Computed values

LaScGa2 (Fm-3m) / r²SCAN / volume 22.9 Å³/atom
trigonal GaZn₂Y₃ (No. 164) / r²SCAN / volume 22.7 Å³/atom
trigonal ZrGa₂Sr₃O₈ (No. 164) / r²SCAN / volume 14.4 Å³/atom
orthorhombic InCa₆Si₂ (No. 71) / r²SCAN / volume 29.8 Å³/atom
ErNiGe (Pnma) / r²SCAN / volume 17.1 Å³/atom
MgPd3 (Pmmn) / r²SCAN / volume 15.3 Å³/atom
monoclinic CuCoZr₄As₂ (No. 6) / r²SCAN / volume 17.9 Å³/atom
Y12Co6Sb (Im-3) / r²SCAN / volume 24.2 Å³/atom
MnF2 (Pbcn) / r2SCAN+U / volume 12.9 Å³/atom; vs expt.: MnF2 (P42/mnm): volume = 13.10 Å³/atom (diffraction)
monoclinic C₁₃H₁₆N₂O₉ (No. 4) / r2SCAN+rVV10 / volume 8.5 Å³/atom
Zr2NiSi2 (C2/m) / r²SCAN / volume 16.0 Å³/atom
Sr3Zn4Sn2 (C2/m) / r²SCAN / volume 26.9 Å³/atom
trigonal PrCeGeBr₂ (No. 156) / r2SCAN+rVV10 / volume 32.1 Å³/atom
orthorhombic CaBaSi₂ (No. 26) / r²SCAN / volume 28.1 Å³/atom
orthorhombic Ir₂CoSe₆ (No. 58) / r²SCAN / volume 19.0 Å³/atom
orthorhombic Pd₂CoTa (No. 38) / r²SCAN / volume 14.3 Å³/atom